First-principles data

crystal	symmetry	case	theory	remark	result	observed
SnGe2Si3N8	Pm, #6	-	optB86b-vdW	-	calculated widest band gap in the vicinity of the Fermi level 2.573 eV; calculated energy of the lowest unoccupied state relative to the highest occupied state 2.573 eV	-
Zn5S2Se2Te	I-4m2	(100) surface, 8.1 Å film	PBE	-	valence band maximum below the vacuum level 5.28 eV	-
Pt3PdBi8(0001) slab	R-3, #148	11.7-Å-thick slab	PBE	-	E_surf 0.75 J m-2	-
IrSb3	Im-3	-	HSEsol	-	calculated widest band gap in the vicinity of the Fermi level 0.712 eV; calculated energy of the lowest unoccupied state relative to the highest occupied state 0.712 eV	-
Si7C	P-43m	neutral Si vacancy (next to 1 C), 32-atom cell, Si-rich	PET-OMAD-S (machine-learned potential)	-	defect formation energy 2.20 eV	-
orthorhombic CaF2(010) slab	-	3.6-Å-thick slab	r2SCAN	-	valence band maximum below the vacuum level 9.69 eV	CaF2 (Fm-3m): ionisation energy 11.96 eV (printed as work function, Fermi energy plus half the gap)
β-Ga2O3	-	-	PBE	-	unit-cell parameter a 12.46 Å; cell parameter along the b axis 3.083 Å; c 5.878 Å; ρ 5.677 g/cm3; average distance from each atom to its closest neighbor 1.888 Å; lattice angle β of the conventional cell 103.7 degrees	a = 4.982, c = 13.433 Å (298 K, on the paper's own axes), density 5.88 g/cm³ (β, X-ray density)
Ti4C3N	R-3m	neutral N vacancy, 32-atom cell, from the pure elements	r2SCAN	doubtful: it includes the strain energy of another functional's geometry	defect formation energy 3.24 eV	-
RhB	P63/mmc	-	MACE-MPA-0 (machine-learned potential)	-	V/N 10.2 Å3/atom	-
cubic SrSnO3	Pm-3m, #221	-	PBEsol	-	longitudinal wave speed cL in a polycrystal 6.701 km/s; shear sound speed (polycrystalline) 3.874 km/s; elastic Debye temperature θD 538.7 K	-
Al2S3(0001) slab	R-3c, #167	5.4-Å-thick slab	MACE-MPA-0 (machine-learned potential)	-	E_surf 0.46 J m-2	-
Pt4Se3STe4	-	two-dimensional crystal	r2SCAN	-	directionally averaged hole effective mass (harmonic mean) 0.994 m_0	-
Pt2Si3	P63/mmc	-	PBE	-	unit-cell parameter a 3.939 Å; c 12.09 Å; ρ 9.699 g/cm3; average distance from each atom to its closest neighbor 2.478 Å; smallest interatomic separation 2.434 Å	Pt2Si3 (P63/mmc): a = 3.841, c = 11.924 Å (film, X-ray diffraction)
Sb2SeTe2	R3m, #160	two-dimensional crystal, 1 ML	PET-OMat-S+D3(BJ) (machine-learned potential)	-	energy of cleavage 0.49 J m-2	-
AlAs(110) slab	-	6.0-Å-thick slab	MS2	-	electron affinity 5.00 eV	AlAs (F-43m): electron affinity 3.5 eV (300 K)
rocksalt PbTe(001) slab	Fm-3m, #225	6.4-Å-thick slab	PBE	doubtful: it includes the strain energy of another functional's geometry	E_surf 0.11 J m-2	-
Mo	Im-3m	(110) surface, 6.7 Å film	r2SCAN+SOC	-	near-Fermi-level density of states (DOS, window half-width ≈ 0.2 eV) 0.912 states/eV per atom	-
CaMgGe2Si2(11-20) slab	R3m, #160	7.7-Å-thick slab	r2SCAN	-	WF 4.02 eV	-
BaFe2PAs	I4mm	(100) surface, 3.8 Å film	r2SCAN	-	near-Fermi-level density of states (DOS, window half-width ≈ 0.2 eV) 0.373 states/eV per atom; spin polarization near the Fermi level 22.33 %; highest spin moment of any atom 2.582 μ_B	-
Mg2SnSiN4	I-4, #82	-	PBE	-	unit-cell parameter a 4.738 Å; c 8.889 Å	-
In5GaN6	P3m1, #156	neutral Ga interstitial, 36-atom cell, chemical potentials of the pure elements	PBEsol	-	defect formation energy 3.24 eV	-
SnCuO2	P4mm, #99	two-dimensional crystal, 2-layer	r2SCAN+D3(BJ)	-	energy of cleavage 0.34 J m-2	-
rhombohedral CrBr3	-	two-dimensional crystal, 2-layer	PBEsol	-	valence band maximum below the vacuum level 6.15 eV	-
TlInSe2	I4/mcm	(101) surface, 7.6 Å film	PBEsol	doubtful: it includes the strain energy of another functional's geometry	E_surf 0.49 J m-2	-